Computed values

Calculations on Bi4Ta3O14 (space group C2/c) with HSE06 yield a sizes of the largest moments within atomic spheres (O) of 0.13 μB.
With HSE06, we obtain for Sr4MoO6 (space group C2/c) a sizes of the largest moments within atomic spheres (Mo) of 1.05 μB.
With HSE06, we obtain for Ba2MnNbO6 (space group C2/c) a sizes of the largest moments within atomic spheres (Mn) of 3.38 μB.
With HSE06, we obtain for TiO (space group P-62m) a sizes of the largest moments within atomic spheres (Ti) of 0.30 μB.
With HSE06, we obtain for Ag3RhCl2F6 (space group C2/m) a sizes of the largest moments within atomic spheres (Rh) of 0.55 μB, a sizes of the largest moments within atomic spheres (Ag) of 0.25 μB and a sizes of the largest moments within atomic spheres (Cl) of 0.14 μB.
Calculations on Rb7GdFe6O2(PO4)8 (space group P-1) with HSE06 yield a sizes of the largest moments within atomic spheres (Gd) of 6.86 μB, a sizes of the largest moments within atomic spheres (Fe) of 4.03 μB and a sizes of the largest moments within atomic spheres (O) of 0.10 μB.
Calculations on FrRu(SO4)2 (space group C2/m) with HSE06 yield a sizes of the largest moments within atomic spheres (Ru) of 0.65 μB.
With HSE06, we obtain for Sr2CuO2ICl (space group I4mm) a sizes of the largest moments within atomic spheres (Cu) of 0.67 μB.
With HSE06, we obtain for AcAl2CrO6 (space group C2/c) a sizes of the largest moments within atomic spheres (Cr) of 2.49 μB.
Calculations on La2PdScO6 (space group C2/m) with HSE06 yield a sizes of the largest moments within atomic spheres (Pd) of 0.56 μB and a sizes of the largest moments within atomic spheres (O) of 0.14 μB.
With HSE06, we obtain for C6H18Mn2O16 (space group P-1) a sizes of the largest moments within atomic spheres (Mn) of 4.28 μB.
With HSE06, we obtain for Cu3MgNi4O12 (space group Im-3) a sizes of the largest moments within atomic spheres (Ni) of 0.97 μB and a sizes of the largest moments within atomic spheres (O) of 0.10 μB.
Calculations on clinopyroxene CoGeO3 with HSE06 yield a sizes of the largest moments within atomic spheres (Co) of 2.63 μB. In experiments on CoGeO3 (C2/c), the ordered moment is 2.86 μB (single crystal, for Co, 3 K, single-crystal neutron diffraction).
With HSE06, we obtain for Na3Mn2Cl8 (space group C2/m) a sizes of the largest moments within atomic spheres (Mn) of 4.15 μB.
With HSE06, we obtain for NiHfF6 (space group R-3) a sizes of the largest moments within atomic spheres (Ni) of 1.78 μB.
With HSE06, we obtain for Ba3Mo2O2(PO4)4 (space group P-1) a sizes of the largest moments within atomic spheres (Mo) of 0.43 μB.